Calculated properties

Within PBEsol+U, F4 K1 Mn1 Tl1 (#107) is found to have a largest atomic spin magnetic moment of 4.531 Bohr magnetons and a direction-averaged hole mass m_h (harmonic mean) of 1.108 m0.
Al2 Ga3 In1 P6 (#6) was studied in SevenNet-l3i5 (machine-learned potential), where its compression modulus equals 72 GPa.
Within PW91, a sheet of CoCl2 (+1.5% uniaxial strain along a shortest lattice vector) is found to have a largest atomic spin magnetic moment of 2.515 Bohr magnetons, a strain energy per atom of 0.732 meV/atom and a uniaxial stress (tension positive) of 0.443 N/m.
An ultrathin sheet of Bi2 S3 (same cell size and shape as Bi₂Se₃) was studied in HSE, where its conduction band minimum below the vacuum level equals 5.52 eV.
CuPt-ordered In₀.₅Ga₀.₅As (#160) was studied in GGA-PBEsol, where its lattice parameter a equals 4.155 Å, its cell length c equals 20.43 Å, its mass density equals 5.454 g cm⁻³, its average distance from each atom to its closest neighbor equals 2.499 Å, its minimum distance from Ga to its nearest neighbors equals 2.447 Å and its longest Ga bond length in the first coordination shell equals 2.515 Å.
A sheet of SnBiSbTe4 (+3% uniaxial strain in its plane, at right angles to a shortest lattice vector, other dimensions held) was studied in GGA-PBEsol, where its m_e* equals 0.11 m0.
An ultrathin sheet of Mo3 S1 Se5 was studied in LDA (remark: doubtful: it includes the strain energy of another functional's geometry), where its ΔE_f equals -0.73 eV/atom.
When unstrained SrTiO3 (cubic perovskite, Pm-3m) is measured, the smallest direct gap is 3.77 eV (single crystal, 300 K, spectroscopic ellipsometry). cubic SrTiO3 (Pm-3m) (+1.6% uniaxial strain along [110], other dimensions held) was studied in GGA-PBEsol, where its calculated E_g^dir equals 2.117 eV.